DFT results

We ran HISS on Sc<sub>3</sub>InGaN<sub>5</sub> (No. 44) and found that its calculated direct band gap is 2.855 eV.
When a (010) slab of Pb<sub>6</sub>Se<sub>5</sub> (No. 12) (6.3 Å film) is calculated with HISS, the calculated direct band gap is 0.247 eV.
When a sheet of In3SeF7 (P3m1) (1 layer) is calculated with HISS, the calculated direct band gap is 4.941 eV.
We ran LDA on a sheet of HfZr<sub>2</sub>S<sub>3</sub>Se<sub>3</sub> (No. 146) (2 layers) and found that its calculated direct band gap is 1.124 eV.
When BaAl<sub>2</sub>S<sub>4</sub> (No. 125) is calculated with r2SCAN, the calculated direct band gap is 4.347 eV. When BaAl2S4 (cubic, Pa-3) is measured, the band gap is 4.1 eV.
We ran rVV10 on a sheet of SnWMoS<sub>6</sub> (No. 8) (1 layer) and found that its calculated direct band gap is 0.380 eV.
When a (100) slab of SrCaSb (No. 139) (9.7 Å film) is calculated with HSE06, the calculated direct band gap is 0.420 eV.
When SrIn2P2 (R-3m) is calculated with HSEsol, the calculated direct band gap is 0.748 eV.
We ran HSE06 on the (100) surface of CsCu5Se3 (Pmma) (9.9 Å film) and found that its calculated direct band gap is 1.150 eV. When bulk CsCu5Se3 (Pmma) is measured, the band gap is 1.4 eV (optical absorption).
We ran HISS on the (010) surface of BaCuSbSe3 (P21/m) (6.2 Å film) and found that its calculated direct band gap is 1.586 eV.
We ran sX-LDA on a (100) slab of BaAg<sub>2</sub>HfSe<sub>4</sub> (No. 23) (10.0 Å film) and found that its calculated direct band gap is 1.322 eV.
We ran HSEsol+SOC on a (11-20) slab of BiGaTeO<sub>6</sub> (No. 149) (10.4 Å film) and found that its calculated direct band gap is 3.432 eV. As measured, bulk BiGaTeO6 (P312) has a band gap of 3.49 eV (298 K, UV-vis diffuse reflectance).
We ran N12-SX on a (100) slab of GeS<sub>2</sub> (No. 43) (6.4 Å film) and found that its calculated direct band gap is 2.256 eV.
We ran r2SCAN on the (10-10) surface of Sr2MgS3 (P-3m1) (14.0 Å film) and found that its calculated direct band gap is 2.163 eV.
We ran MVS on NbS2Br2 (C2/m) and found that its calculated direct band gap is 1.751 eV.
When CdZn<sub>4</sub>Se<sub>2</sub>Te<sub>3</sub> (No. 8) is calculated with HSE06, the calculated direct band gap is 1.729 eV.